DFT results

Crystal; Symmetry; Functional; Result; lab value
ZnTi₁₀Sb₅; I422; r2SCAN; "elastic stiffness constant C11 237 GPa; elastic stiffness constant C12 98.3 GPa; elastic stiffness constant C13 66.9 GPa; elastic stiffness constant C33 199 GPa; elastic stiffness constant C44 54.0 GPa; elastic stiffness constant C66 85.1 GPa"; -
CsRbPtSe2; Imm2; r2SCAN+rVV10; energy separation between the two highest valence bands 0.80 eV; -
InRh₄Sc₅; P4/mmm; r2SCAN; heat of formation -0.96 eV atom⁻¹; -
Pt₉PdMn₂; P4/mmm; r2SCAN; magnetization M 0.00 μB per atom; -
Ti₂In₂O₇; C2/m; HSE06; "computed minimum vertical gap between the valence and conduction bands 4.86 eV; computed fundamental gap including spin–orbit effects 4.86 eV"; -
SnRu₂Sc; P4/mmm; r2SCAN; "avg. Bader charge (Sc) 1.55 e; avg. Bader charge (Ru) -0.95 e; avg. Bader charge (Sn) 0.35 e"; -
Bi2B8O15; P-1; r2SCAN + spin-orbit coupling; E_g (r2SCAN+SOC) 4.18 eV; -
AgNi6S8; R-3; r2SCAN; "net magnetization 0.12 T; DOS spin polarization at E_F 32 %"; -
NiCuRb₂Cl₆; I4/mmm; r2SCAN+U; in-plane (ab) hole effective mass 0.64 mₑ; -
In₃Na₃TeS₈; R3̄m; r2SCAN; "closest In–S contact distance 2.64 Å; closest Te–S contact distance 2.68 Å; closest Na–S contact distance 2.89 Å"; -
SnTe; Cmcm; r2SCAN+rVV10; B_0 30 GPa; SnTe (Fm-3m): bulk modulus 37.8 GPa (isotropic average of measured elastic constants)
C₉H₆O₄; P2₁/c; r2SCAN+rVV10 shifted to the HSE06 gap; "n (λ = 589 nm, E at 10° to a) 1.54; principal index of refraction at λ = 589 nm with vibration direction 32° from c 2.02; refractive index at 589 nm for light polarized along b 2.02"; -
W₂Ni₂CaSr₃O₁₂; P1; r2SCAN+U; magnetization M 0.00 μB per atom; -
Zn₄Pd₁₅Cr; P4/mmm; r2SCAN; magnetization M 0.00 μB per atom; -
Mg₁₅Sc₄Y; P4/mmm; r2SCAN; DOS(E_F) 0.86 per eV per atom; -
CaZn10In; Pmmm; r2SCAN; "avg. Bader charge (Ca) 1.36 e; avg. Bader charge (Zn) -0.16 e; avg. Bader charge (In) 0.22 e"; -
Sn₃Rh₄Ca₂Ge; P4̄m2; r2SCAN; "elastic stiffness constant C11 132 GPa; elastic stiffness constant C12 90.4 GPa; elastic stiffness constant C13 99.7 GPa; elastic stiffness constant C33 143 GPa; elastic stiffness constant C44 24.8 GPa; elastic stiffness constant C66 34.8 GPa"; -
WZnN₂; P6₃mc; HSE06; computed band gap 0.39 eV; -
ZnSrO₂; Pna2₁; r2SCAN; "electron density-of-states effective mass 0.36 mₑ; effective density of states for electrons at T = 300 K 5.4e+18 cm⁻³; splitting between the lowest and second-lowest conduction bands 2.49 eV; valence-band hole effective mass 9.7 mₑ; hole density-of-states effective mass 11 mₑ; VB effective density of states at 300 K 9.5e+20 cm⁻³"; -
AgLiK₂Te₂; Ibam; HSE06; "computed minimum vertical gap between the valence and conduction bands 2.40 eV; computed fundamental gap including spin–orbit effects 2.19 eV; computed minimum vertical band gap in the presence of SOC 2.19 eV"; -
CoMgP₄O₁₂; C2/c; r2SCAN+U shifted to the HSE06 gap; "direct absorption edge (α = 1 μm⁻¹) 5.70 eV; computed energy difference ΔE (absorption onset minus band gap) 0.72 eV; direct absorption edge (α = 10 μm⁻¹) 8.86 eV; direct optical absorption coefficient α at λ = 589 nm 0.00 per μm; maximum theoretical PV efficiency for a 0.5-micrometer-thick absorber (direct absorption only) 0.0 %"; -
Pd3Al7; Im-3m; r2SCAN; V/N 16.6 Å³/atom; -
Al₂O₃; P1; r2SCAN; V/N 9.7 Å³/atom; Al2O3 (R-3c): volume 8.49 Å³/atom (diffraction)
Pt₄CuS₈; R3̄m; r2SCAN; "principal EFG component V_zz at the Cu site 1.38 ×10²¹ V/m²; Cu quadrupolar asymmetry parameter η_Q 0.00; magnitude of the Cu quadrupole coupling constant 7.34 MHz; maximum copper nuclear quadrupole resonance (NQR) frequency 3.67 MHz"; -